Computed values

| Crystal | Space group | Functional | Result | lab value |
|---|---|---|---|---|
| CaPt4Ge2 | P42/mnm | the RPA on formation and cohesion (on r²SCAN's orbitals) | RPA cohesive energy 5.18 eV/atom; compound formation energy from RPA total energies -0.67 eV/atom | - |
| K2NiF4-type Sr2CoO4 | - | the RPA on formation and cohesion (on r²SCAN's orbitals) | RPA cohesive energy 4.68 eV/atom | - |
| Rh2Ge3 | R-3c | the RPA on formation and cohesion (on r²SCAN's orbitals) | RPA cohesive energy 4.80 eV/atom; compound formation energy from RPA total energies -0.22 eV/atom | - |
| TiPd3Pt4 | I4/mmm | the RPA on formation and cohesion (on r²SCAN's orbitals) | RPA cohesive energy 5.18 eV/atom | - |
| BeSeO4 | I-4 | the RPA on formation and cohesion (on r²SCAN's orbitals) | RPA cohesive energy 4.07 eV/atom; compound formation energy from RPA total energies -1.50 eV/atom | BeSeO4 (phase not stated): formation enthalpy -884.6 kJ/mol, or -1.528 eV/atom (single crystal, 298.15 K, solution calorimetry) |
| sulvanite Cu3NbS4 | P-43m | the RPA on formation and cohesion (on r²SCAN's orbitals) | RPA cohesive energy 4.13 eV/atom; compound formation energy from RPA total energies -0.67 eV/atom | - |
| TlCu3S2 | C2/m | the RPA on formation and cohesion (on r²SCAN's orbitals) | RPA cohesive energy 3.24 eV/atom; compound formation energy from RPA total energies -0.33 eV/atom | formation enthalpy -159 kJ/mol (298 K, EMF) |
| rock-salt CaS | - | the RPA on formation and cohesion (on r²SCAN's orbitals) | RPA cohesive energy 4.60 eV/atom; compound formation energy from RPA total energies -2.45 eV/atom | cohesive energy 4.79 eV per atom (heats of formation), formation enthalpy -2.467 eV/atom (298 K) |
| Ba2Mg(CO3)3 | P31c | the RPA on formation and cohesion (on r²SCAN's orbitals) | RPA cohesive energy 5.58 eV/atom; compound formation energy from RPA total energies -2.36 eV/atom | - |
| YHgIn | P63mc | the RPA on formation and cohesion (on r²SCAN's orbitals) | RPA cohesive energy 2.98 eV/atom; compound formation energy from RPA total energies -0.603 eV/atom | - |
| LiPtZn3 | Cmcm | the RPA on formation and cohesion (on r²SCAN's orbitals) | RPA cohesive energy 2.51 eV/atom; compound formation energy from RPA total energies -0.441 eV/atom | - |
| ScRuGe | P-62m | the RPA on formation and cohesion (on r²SCAN's orbitals) | RPA cohesive energy 5.62 eV/atom; compound formation energy from RPA total energies -0.826 eV/atom | - |
| Ga2GeO5 | Cmcm | the RPA on formation and cohesion (on r²SCAN's orbitals) | RPA cohesive energy 4.69 eV/atom; compound formation energy from RPA total energies -1.99 eV/atom | - |
| Sr2Ca2P2O | I4/mmm | the RPA on formation and cohesion (on r²SCAN's orbitals) | RPA cohesive energy 4.08 eV/atom; compound formation energy from RPA total energies -1.89 eV/atom | - |
| NbRuBe4 | F-43m | the RPA on formation and cohesion (on r²SCAN's orbitals) | RPA cohesive energy 4.80 eV/atom; compound formation energy from RPA total energies -0.414 eV/atom | - |
| ordered Hf0.5Ti0.5NiH3 | Amm2 | the RPA on formation and cohesion (on r²SCAN's orbitals) | RPA cohesive energy 3.62 eV/atom | - |
| CaAl2Ge2 | P-3m1 | the RPA on formation and cohesion (on r²SCAN's orbitals) | RPA cohesive energy 3.61 eV/atom; compound formation energy from RPA total energies -0.468 eV/atom | - |
| rock-salt SrO | Fm-3m | the RPA on formation and cohesion (on r²SCAN's orbitals) | RPA cohesive energy 5.03 eV/atom; compound formation energy from RPA total energies -3.034 eV/atom | cohesive energy 5.18 eV per atom (with the zero-point motion left in, extrapolated to 0 K, from enthalpies of formation and atomisation), formation enthalpy -589.1 kJ/mol (298 K) |
| MnCo | Pm-3m | the RPA on formation and cohesion (on r²SCAN's orbitals) | RPA cohesive energy 3.33 eV/atom | - |
| CaPd3 | Pm-3m | the RPA on formation and cohesion (on r²SCAN's orbitals) | RPA cohesive energy 3.57 eV/atom; compound formation energy from RPA total energies -0.501 eV/atom | - |
| L10 FePt | - | the RPA on formation and cohesion (on r²SCAN's orbitals) | RPA cohesive energy 5.26 eV/atom; compound formation energy from RPA total energies -0.358 eV/atom | formation enthalpy -45.9 kJ/mol (give or take 0.02) |
| Y5AlSe4 | I4/m | the RPA on formation and cohesion (on r²SCAN's orbitals) | RPA cohesive energy 5.12 eV/atom; compound formation energy from RPA total energies -1.71 eV/atom | - |
| matlockite-type SrClF | P4/nmm | the RPA on formation and cohesion (on r²SCAN's orbitals) | RPA cohesive energy 4.72 eV/atom; compound formation energy from RPA total energies -3.58 eV/atom | - |